DFT results

Crystal, Space group, Method, Cell volume per atom [Å³/atom], experiment
La4RuAu, C2/c, DFT (r2SCAN), 30, -
CaGeTe2, R-3m, r2SCAN+rVV10, 29, -
Y4BiSe3, Cmmm, r2SCAN+rVV10, 25, -
RaGdAuSe3, Cmcm, r2SCAN+rVV10, 28, -
FeMo2Se4, P-1, DFT (r2SCAN), 21, -
Sr2NiTaO6, I4/m, r2SCAN+U, 12, -
NbFeNiRh, Pmmm, DFT (r2SCAN), 13, -
Rh6Ge2Si, P-62m, DFT (r2SCAN), 14, -
Ce2H2TeSe, P-3m1, DFT (r2SCAN), 21, -
Ag2Ni3(HPO4)(PO4)2, Ima2, r2SCAN+U, 11, "volume = 10.77 Å³/atom (296 K, diffraction)"
CsKLiBi, R3m, r2SCAN+rVV10, 42, -
TlOsOCl4, C2/m, r2SCAN+rVV10, 22, -
NaLiLa2S4, Imma, DFT (r2SCAN), 25, -
Bi2ZnPtO6, P2_1/c, DFT (r2SCAN), 13, -
Nb2V3Mo2, R-3m, DFT (r2SCAN), 15, -
PuI2Br, Immm, r2SCAN+rVV10, 41, -